Simulation summary

AlInSc2O6 (R3, rhombohedral), V_In (q = 0) center, 40-atom cell / DFT (PBE) / calculated widest gap near the Fermi level: 3.387 eV / calculated gap between filled and empty levels: 0.313 eV
chalcopyrite InCuSe2 / r2SCAN meta-GGA / formation energy: -0.6 eV/atom [experimental value: formation enthalpy = -200 kJ/mol]
CdO (F-43m), (110) surface, 5.4 Å film / DFT-LDA / calculated band gap: 0.8 eV [experimental value: bulk CdO (Fm-3m): band gap = 0.8 eV]
SnSiGe2 (P3m1, trigonal), Bi_Ge center (next to 4 Si), 1 in 16 / DFT (PBE) / lattice constant a: 4.214 Å / lattice constant c: 13.77 Å / mean distance from the doped site to its 4 nearest neighbours: 2.743 Å / change in volume per atom: 2.607 %